First-principles data

Compound & Symmetry & Case & Theory & Remark & Result & expt. \\
\hline
Ru$_5$Ir & #187 & - & WC & - & electronic DOS in a window of about ±0.4 eV centered on the Fermi energy 0.830 states/eV per atom & - \\
wurtzite ZnSe & P63mc & (10-10) surface, 3.5 Å film & HSE06@PBE & - & ionisation energy 6.44 eV & ZnSe (F-43m): ionisation energy 6.76 eV \\
KLaZrTiO$_6$ & #82 & - & AM05 & - & conduction-band effective mass 1.42 m₀ & - \\
corundum-type Rh$_2$O$_3$ & - & neutral rhodium vacancy ($\mathrm{V_{Rh}}$), 40 atoms per supercell & GGA-PBE & - & mean outward NN displacement Δr around the defect 0.091 Å; largest displacement of a host atom 0.186 Å & - \\
Al$_3$As$_2$Sb & #119 & neutral aluminum-on-antimony antisite defect ($\mathrm{Al_{Sb}}$), supercell size: 54 atoms, reference: pure elements & r²SCAN & doubtful & defect formation energy 2.54 eV & - \\
BiP & #160 & (11$\bar{2}$0)-oriented surface, 12.2 Å thick film & PW91 & - & ionisation energy 4.49 eV & - \\
monoclinic InSe & #12 & sheet, 2-layer & PBE+D3 & - & EA 3.90 eV & InSe (layered, R3m): electron affinity 4.45 eV (few layers) \\
PdNiGe$_2$ & #31 & (100)-oriented surface, 7.0 Å thick film & GGA-PBE & - & electronic DOS in a window of about ±0.2 eV centered on the Fermi energy 0.459 states/eV per atom & - \\
Sc$_2$InAlO$_6$ & #146 & tungsten incorporated on the indium sublattice ($\mathrm{W_{In}}$), substitution level 1/4 & GGA-PBE & - & lattice parameter a 5.271 Å; c-axis lattice parameter 14.13 Å; average of the 6 shortest interatomic distances from the doping site 2.131 Å; per-atom volume change ΔV/V$_0$ -0.815 % & - \\
Ga3PAs2 & Imm2 & (010) surface, 17.8 Å film & SCAN & - & ionisation energy 5.20 eV & - \\
YRu$_2$Si$_2$ & #139 & - & PET-MAD-S 1.6 (machine-learned potential) & - & V/N 16.4 Å³/atom & - \\
ZrTiSi2 & P21/m & (100) surface, 15.4 Å film & r²SCAN & doubtful: it includes the strain energy of another functional's geometry & E$_{surf}$ 1.86 J/m2 & - \\